Calculations on cubic CGe3Ti4 [P-43m] with DFT (PBEsol) yield an average DOS within approximately ±0.2 eV of the Fermi level of 0.811 states/eV per atom.
With DFT (PBE), we obtain for BeAu2 [I4/mmm] (remark: without LO-TO splitting) a highest phonon wavenumber at q = 0 (without LO–TO splitting) of 346 cm^-1.
With SevenNet-l3i5 (machine-learned potential), we obtain for rhombohedral Co3RuSi4 [R3] a V/N of 12 Å³ per atom.
With DFT (PBEsol), we obtain for rhombohedral Cd5SSe4 [R3m] ((001)-plane biaxial strain: +3%, cell clamped out of plane) a conduction-band effective mass of 0.05 mₑ.
Measurements on Ga2S3 (Cc) find a band gap of 3.4 eV. Calculations on rhombohedral Ga2S3 [R-3c] with HSEsol yield a calculated band-gap energy of 1.2 eV.
Calculations on rhombohedral C2WZr [R-3m] with PET-OMAD-S (machine-learned potential) yield a V/N of 11 Å³ per atom.
Experimentally, CdF2 (Fm-3m) has a highest zone-centre phonon of 315 cm⁻¹ (300 K, Raman scattering). Calculations on tetragonal CdF2 [P4_2/mnm] with r2SCAN meta-GGA (remark: without LO-TO splitting) yield a highest phonon wavenumber at q = 0 (without LO–TO splitting) of 463 cm^-1.
With PET-MAD-S 1.6 (machine-learned potential), we obtain for trigonal Ag3Al3Cu4 [P3m1] (biaxial ε∥ = +1.5%, (0001) plane) a V/N of 15 Å³ per atom.
With HSE06 hybrid DFT, we obtain for NaCsClI [P4/mmm] a calculated minimum direct band gap of 4.467 eV.
Calculations on wurtzite AsIn (biaxial ε∥ = +1%, (11-20) plane) with GFN1-xTB (tight binding) yield a lowest zone-centre optic mode frequency (negative when imaginary) of 17.02 cm^-1.
With rev-vdW-DF2, we obtain for trigonal S2Se2TaW [P3m1] a V/N of 20 Å³ per atom.
With DFT (PBEsol), we obtain for cubic RbPbI3 [Pm-3m] (remark: without LO-TO splitting) a highest phonon wavenumber at q = 0 (without LO–TO splitting) of 77 cm^-1.
Calculations on monoclinic C2TaTi [P2/m] (+1.5% [001] uniaxial strain) with DFT (PBE) yield an average DOS within approximately ±0.4 eV of the Fermi level of 0.294 states/eV per atom.
With MACE-MPA-0 (machine-learned potential), we obtain for monoclinic AsGa6P4Sb [Pm] (biaxial ε∥ = -1.2%, (001) plane) an energy difference ΔE with respect to the unstrained lattice of 3.038 meV per atom and a direction-averaged in-plane stress σip (positive for tension) of -1.819 GPa.
Calculations on orthorhombic Cd4Se5Zn [Imm2] with PET-MAD-S 1.6 (machine-learned potential) yield an incompressibility of 50 GPa.
Calculations on Ga4SbAs3 [P-43m] (on the lattice of In4SbAs3) with PBE+D3 (remark: doubtful: the k-mesh, or the interpolation on it, may be too coarse) yield a modulus of rigidity (Hill average) of 25.16 GPa, a Hill-averaged Young's modulus of 51.70 GPa, a single-crystal elastic constant C11 of 45.45 GPa, a single-crystal elastic constant C12 of 4.64 GPa, a single-crystal elastic constant C44 of 28.94 GPa and a Poisson's ratio νH in the Hill approximation of 0.028.
Calculations on SnGe4Pb [P3m1] with DFT (PBE) yield an incompressibility of 44 GPa.
In the lab, Br2Ni (R-3m) shows an ordered moment of 2 μB (for Ni). Calculations on rhombohedral Br2Ni [R-3m] with rev-vdW-DF2 yield a largest local magnetic moment (spin contribution) of 1.346 μ_B.
With DFT (PBEsol), we obtain for cubic Co2W [Fd-3m] a single-crystal elastic constant C44 of 186.3 GPa, a largest local magnetic moment (spin contribution) of 0.215 μ_B, a Poisson's ratio νH in the Hill approximation of 0.279, an aggregate compressional wave velocity VP of 6.111 km/s, a transverse acoustic velocity vT in polycrystalline form of 3.384 km/s and a Debye temperature from elastic constants of 495.4 K.
Calculations on Hg-1223 (Ba2Ca2Cu3HgO8) (biaxial ε∥ = +0.5%, (001) plane) with DFT (PBE) yield an energy difference ΔE with respect to the unstrained lattice of 0.507 meV per atom and a direction-averaged in-plane stress σip (positive for tension) of 1.268 GPa.
Calculations on ScNb2Co5B2 [Cmmm] with DFT (PBE) yield a V/N of 12 Å³ per atom.
In experiments on YS (Fm-3m), the bulk modulus is 93 GPa. With DFT-LDA, we obtain for rock-salt YS [Fm-3m] an incompressibility of 111 GPa.
Calculations on orthorhombic FeO8V2Zn2 [Cmce] with PBE+U yield a ΔHf of -2.1 eV per atom.
With PET-OMAD-S (machine-learned potential), we obtain for orthorhombic C2N3Nb5 [Immm] an incompressibility of 291 GPa.